DFT (r2SCAN) run on HfSeH2 (Pmn21, No. 31), +2% uniaxial strain along [100] finished: cell parameter a = 3.555 Å, unit-cell parameter b = 4.996 Å, length of lattice vector c = 5.463 Å, crystal density = 8.879 g/cm³, average nearest-neighbor distance = 2.137 Å, shortest H–neighbor distance in the first coordination shell = 1.994 Å
DFT (r2SCAN) run on Ga3BN3P (P3m1, No. 156) finished: cell parameter a = 3.184 Å, length of lattice vector c = 10.55 Å, crystal density = 5.250 g/cm³, average nearest-neighbor distance = 1.861 Å
DFT (r2SCAN) run on VRh (Cmcm, No. 63) finished: cell parameter a = 6.915 Å, unit-cell parameter b = 7.700 Å, length of lattice vector c = 4.041 Å, crystal density = 9.499 g/cm³, average nearest-neighbor distance = 2.508 Å
DFT (r2SCAN) run on Be2ZnSe3 (Cc, No. 9), +1.2% biaxial strain in the (001) plane finished: cell parameter a = 6.595 Å, unit-cell parameter b = 11.46 Å, length of lattice vector c = 6.481 Å, crystal density = 4.607 g/cm³, average nearest-neighbor distance = 2.279 Å, shortest Be–neighbor distance in the first coordination shell = 2.243 Å
DFT (r2SCAN) run on layered LiMoO2 (R-3m, No. 166), at 4 GPa finished: cell parameter a = 2.752 Å, length of lattice vector c = 15.91 Å, crystal density = 6.438 g/cm³, average nearest-neighbor distance = 2.049 Å, shortest Li–neighbor distance in the first coordination shell = 2.029 Å, longest Li–X distance (X = first-shell neighbor) = 2.029 Å [measured: LiMoO2 (R-3m) at ambient pressure: a = 2.866, c = 15.474 Å (neutron powder diffraction)]
DFT (r2SCAN) run on CdO (I4/m, No. 87) finished: cell parameter a = 9.066 Å, length of lattice vector c = 3.760 Å, crystal density = 5.520 g/cm³, average nearest-neighbor distance = 2.121 Å [measured: CdO (rock-salt, Fm-3m): density 8.15 g/cm³]
DFT (r2SCAN) run on PtCu2Al (F-43m, No. 216) finished: cell parameter a = 5.937 Å, crystal density = 11.08 g/cm³, average nearest-neighbor distance = 2.571 Å
DFT (r2SCAN) run on Mg2CdO3 (P-3m1, No. 164), at 6 GPa finished: cell parameter a = 3.041 Å, length of lattice vector c = 7.632 Å, crystal density = 5.680 g/cm³, average nearest-neighbor distance = 2.130 Å, shortest Mg–neighbor distance in the first coordination shell = 2.088 Å, longest Mg–X distance (X = first-shell neighbor) = 2.117 Å
HSE06+D3 run on N (P42/mnm) (remark: doubtful: two programs disagree under rev-vdW-DF2) finished: cell parameter a = 3.981 Å, length of lattice vector c = 5.306 Å
hybrid DFT (HSE06) run on In3Al2P3As2 (Imm2) finished: cell parameter a = 4.098 Å, unit-cell parameter b = 4.108 Å, length of lattice vector c = 29.09 Å, crystal density = 4.348 g/cm³, average nearest-neighbor distance = 2.491 Å, shortest P–neighbor distance in the first coordination shell = 2.409 Å
hybrid DFT (HSE06) run on TlInZnSiTe4 (I222, No. 23), +1.5% uniaxial strain along [100] finished: cell parameter a = 6.898 Å, unit-cell parameter b = 8.475 Å, length of lattice vector c = 8.529 Å, crystal density = 6.149 g/cm³, average nearest-neighbor distance = 2.783 Å, shortest Zn–neighbor distance in the first coordination shell = 2.704 Å
DFT (r2SCAN) run on VTaNbC3 (Imm2, No. 44) finished: cell parameter a = 3.099 Å, unit-cell parameter b = 4.390 Å, length of lattice vector c = 9.284 Å, crystal density = 9.488 g/cm³, average nearest-neighbor distance = 2.166 Å
DFT (r2SCAN) run on Ni3C (R-3c, No. 167), +2.4% biaxial strain in the (0001) plane finished: cell parameter a = 4.660 Å, length of lattice vector c = 12.50 Å, crystal density = 7.974 g/cm³, average nearest-neighbor distance = 1.877 Å, shortest Ni–neighbor distance in the first coordination shell = 1.877 Å, longest Ni–X distance (X = first-shell neighbor) = 1.877 Å [measured: unstrained Ni3C (R-3c): a = 4.553, c = 12.92 Å; unstrained Ni3C (trigonal, R-3c): density 7.957 g/cm³]
DFT (r2SCAN) run on Sn4SiGe5 (Imm2, No. 44), -2% biaxial strain in the (010) plane finished: cell parameter a = 4.151 Å, unit-cell parameter b = 4.307 Å, length of lattice vector c = 29.60 Å, crystal density = 5.434 g/cm³, average nearest-neighbor distance = 2.538 Å, shortest Si–neighbor distance in the first coordination shell = 2.445 Å
hybrid DFT (HSE06) run on Be2SnGeAs4 (I-4), -1% biaxial strain in the (001) plane finished: cell parameter a = 5.445 Å, length of lattice vector c = 11.14 Å, crystal density = 5.117 g/cm³, average nearest-neighbor distance = 2.315 Å, shortest Sn–neighbor distance in the first coordination shell = 2.581 Å, longest Sn–X distance (X = first-shell neighbor) = 2.581 Å
DFT (r2SCAN) run on AuRhO2 (P63/mmc, No. 194) finished: cell parameter a = 3.100 Å, length of lattice vector c = 12.25 Å, crystal density = 10.81 g/cm³, average nearest-neighbor distance = 2.053 Å